Q: What does PBEsol give for Ta3NbC2 (P3m1)?
A: The volume is 13.7 Å³/atom.

Q: What does MACE-MPA-0 (machine-learned potential) give for fluorite-type PtGa2?
A: The longitudinal speed of sound in a polycrystal is 3.303 km/s, the transverse speed of sound in a polycrystal is 1.274 km/s and the elastic Debye temperature is 163.9 K.

Q: What does r2SCAN give for bcc Mo?
A: The volume is 15.6 Å³/atom.
Experiment gives Mo (Im-3m) a volume of 15.57 Å³/atom (diffraction).

Q: What does PBEsol give for Ca3SbCl3 (Pm-3m, cubic)?
A: The formation energy is -1.90 eV/atom.

Task: estimate the PBE result for B2 TiRu (Pm-3m, cubic).
Answer: density of states within about 0.2 eV of the Fermi level 0.257 states/eV per atom and mean Fermi velocity 7.084 10⁵ m/s

Q: What does PW91 give for body-centered cubic Rb?
A: The density of states within about 0.4 eV of the Fermi level is 0.759 states/eV per atom.

Q: What does PBE give for ZrSiC2 (P3m1) (-1.5% biaxial strain in the (0001) plane)?
A: The theoretical band gap is 0.56 eV.

Task: estimate the PBE result for zirconium sulfide (ZrS) (P4/nmm, tetragonal) (applied [100]–[001] shear of +4.5%) (remark: doubtful: the cells may differ in a second way, such as a distortion that only some of them made, so their differences needn't come from the stated change).
Answer: density of states within about 0.2 eV of the Fermi level 0.545 states/eV per atom, mean Fermi velocity 4.493 10⁵ m/s, energy relative to the unstrained cell -0.142 meV/atom and shear stress 1.191 GPa